Sr2HfPtO6 (Fm-3m), at 2.5 GPa | PBEsol | volume 12.8 Å³/atom
Cu6GeSc2 (C2/m), +3% uniaxial strain along [100] | PBEsol | volume 14.2 Å³/atom
ordered Mg0.5Cd0.5Te (Pmn21) | HSE06 | volume 34.5 Å³/atom
Hg2SSe2Zn (P3m1) | r2SCAN | volume 21.2 Å³/atom
MnP2Se2 (P-3m1) | vdW-DF-cx | volume 19.6 Å³/atom
HfKLaO6Ti (F-43m) | MACE-MPA-0 (machine-learned potential) | volume 13.0 Å³/atom
SiC (P3m1), +2% biaxial strain in the (11-20) plane | MEAM (force field) | volume 10.6 Å³/atom; vs measured: unstrained SiC (R3m): volume 10.36 Å³/atom (diffraction)
Ba2Fe13O22 (Cmce) | r2SCAN | volume 11.1 Å³/atom
AlCo10Mo (R-3) | PBEsol | volume 10.8 Å³/atom
Sr4TaSbN2O6 (Amm2) | PBEsol | volume 14.6 Å³/atom
anatase titania (I41/amd) | PBEsol | volume 11.3 Å³/atom; vs measured: volume 12.01 Å³/atom (diffraction)
β-zinc pyrovanadate (C2/m), -3% biaxial strain in the (001) plane | HSE06 | volume 12.1 Å³/atom; vs measured: unstrained Zn2V2O7 (C2/m): volume 12.71 Å³/atom (diffraction)
silicon dioxide (SiO2) (C2) | MACE-MPA-0 (machine-learned potential) | volume 17.5 Å³/atom; vs measured: SiO2 (P3221): volume 12.55 Å³/atom (diffraction)
diarsenic trioxide (As2O3) (R3m) | rVV10 (remark: doubtful: it relaxed to a cell whose proportions differ from the given one's by over 8%) | volume 18.0 Å³/atom; vs measured: As2O3 (P21/c): volume 16.56 Å³/atom (diffraction)
Ca2ScSbO6 (P4/mmm) | PBEsol | volume 12.7 Å³/atom
Co8Ge3Mn4Si (R-3m) | r2SCAN | volume 11.3 Å³/atom
N4YZr3 (P63/mmc) | PET-OMAD-S (machine-learned potential) | volume 12.3 Å³/atom
Sn3Ge5 (P-43m) | PBEsol | volume 27.1 Å³/atom
GeIrNi3Si (P-6m2) | r2SCAN | volume 12.2 Å³/atom
Be2CuScTe4 (Fmm2) | r2SCAN | volume 26.5 Å³/atom
AsBInSb (P4/mmm) | LDA | volume 19.5 Å³/atom
KNaRbSb (P63mc) | LC-ωPBE | volume 38.7 Å³/atom
NbPt2SSe5 (P3m1) | GFN1-xTB (tight binding) | volume 17.8 Å³/atom
Hf2Se10Sn3 (C2/m) | rev-vdW-DF2 | volume 25.9 Å³/atom
CrMoNb2Ta8 (I4/mmm) | r2SCAN | volume 17.3 Å³/atom
ordered Si0.375Ge0.625O2 (P1), at 6 GPa | SevenNet-0 (machine-learned potential) | volume 12.0 Å³/atom
GaNi9Sc2 (P4/mmm), +1.2% biaxial strain in the (001) plane | MACE-MPA-0 (machine-learned potential) | volume 12.5 Å³/atom
LaMg2Si2 (P-3m1) | BEEF-vdW | volume 24.8 Å³/atom
K2MgCl2I2 (I4/mmm), at 1.5 GPa | PBEsol | volume 29.2 Å³/atom
AuCr2Ni (P4/mmm) | LDA | volume 12.3 Å³/atom
Ag2AuGa4Sr (I4/mmm), +2.4% uniaxial strain along [001] | PET-OMat-S (machine-learned potential) (remark: doubtful: it relaxed to a cell whose proportions differ from the given one's by over 8%) | volume 21.9 Å³/atom
Ac2I2Si (P-3m1), +2% biaxial strain in the (0001) plane | rev-vdW-DF2 | volume 41.6 Å³/atom